Simulation summary

Al6P2SbAs3 (Cm)
functional: DFT-r2SCAN
remark: doubtful
direction-averaged hole mass mh (harmonic mean): 0.312 m_0

TiRu2GeO8 (Immm)
functional: DFT (LDA)
remark: doubtful: it includes the strain energy of another functional's geometry
alloy formation enthalpy from the Immm parent compounds TiRu3O8 and TiGe3O8: 77.09 meV/atom

PbSe (Cmcm), sheet, 2 layers
functional: HSE06@PBE
ionization potential: 4.78 eV

Li2MgAg4Zn (R-3m), neutral Li-on-Mg antisite, 32-atom cell
functional: DFT-r2SCAN
density of electronic states g(E) within roughly 0.4 eV on either side of the Fermi level: 0.291 states/eV per atom

CuPt-ordered Ga2PAs, neutral Ga vacancy (next to 3 As and 1 P), calculated in a cell of 28 atoms
functional: rSCAN
remark: doubtful: the moment doesn't fit the electron count, so bands are partly filled on this k-mesh
calculated maximum bandgap in the neighbourhood of the Fermi energy: 0.869 eV
calculated HOMO-LUMO gap: 0.000 eV
measured: undoped Ga2PAs (alloy, F-43m): band gap = 2.0 eV (300 K)

V2Cl3Br3, sheet
functional: rVV10
net magnetic moment μ: 0.50 Bohr magnetons per atom

hexagonal molybdenum disilicide, substitutional Ga on the Si site, on 1 of 18 sublattice sites
functional: DFT-PBEsol
substitutional energy: 0.33 eV

Si2CGe (Pmn21)
functional: GFN1-xTB (tight binding)
density of electronic states g(E) within roughly 0.4 eV on either side of the Fermi level: 0.062 states/eV per atom

ZrTiGe2Si2 (C2), (100) surface, 8.7 Å slab
functional: DFT-PBE
remark: doubtful: it includes the strain energy of another functional's geometry
specific surface energy: 1.43 J/m2

SnSi2 (C2/m)
functional: SCAN
calculated band gap Eg: 0.49 eV

Zr6FeTeS (P-6)
functional: DFT-PBEsol
cell volume per atom: 19.1 Å³ per atom

G-phase Mn6Ni16Ge7, substitutional Pb on the Ge site (site 1 of 2), on 1 of 7 sublattice sites
functional: DFT (LDA)
remark: doubtful: the average over energy may be far from the value at the Fermi level itself, and can even change the other way
spin polarization near EF: -12.39 %

WMoS2Te2 (Cm), isolated sheet, 1L
functional: PBE+D3(BJ)
remark: doubtful
electron affinity: 3.21 eV

wurtzite MgTe (P63mc), (10-10) surface, 7.9 Å film
functional: DFT-PBE
ionization potential: 5.87 eV

Pt4SSe7 (Pm), isolated sheet, 1L
functional: PBE+D3(BJ)
cleavage energy: 0.63 J/m2

intermetallic IrIn2 (Fddd), (010) surface, 7.5 Å slab
functional: DFT-PBE
electron work function: 4.29 eV

cesium hexabromoselenate (Cs2SeBr6) (Fm-3m), (111) surface, 18.5 Å slab
functional: DFT (LDA)
calculated band gap Eg: 1.79 eV

TiSiN2O (P21)
functional: DFT-PBE
incompressibility: 108 GPa

LiAc4HgGe2 (lithium actinium mercury germanide) (R-3m), substitutional Zn on the Hg site, on 1 of 4 sublattice sites
functional: DFT-r2SCAN
density of electronic states g(E) within roughly 0.4 eV on either side of the Fermi level: 0.782 states/eV per atom

cadmium(II) chloride (CdCl2) (R-3m), isolated sheet, 1L
functional: DFT (LDA)
electron affinity: 4.40 eV

Ga2AlP3 (gallium aluminum phosphide) (P3m1), (11-20) surface, 7.8 Å slab
functional: DFT (LDA)
electron affinity: 4.45 eV

BiSbSeTe2 (C2/m), isolated sheet, 1L
functional: PBE+D3(BJ)
enthalpy of formation: -0.16 eV atom⁻¹

MgZn3F8 (magnesium zinc fluoride) (Immm), neutral F vacancy (site 1 of 3), calculated in a cell of 36 atoms
functional: r²SCAN+D4
total magnetic moment per cell: 1 μB
largest local magnetic moment (spin contribution): 0.050 μB

PtTe (platinum telluride) (R-3m)
functional: vdW-DF-C09
calculated band gap Eg: 0.00 eV
measured: band gap = 0 eV (a metal, no gap)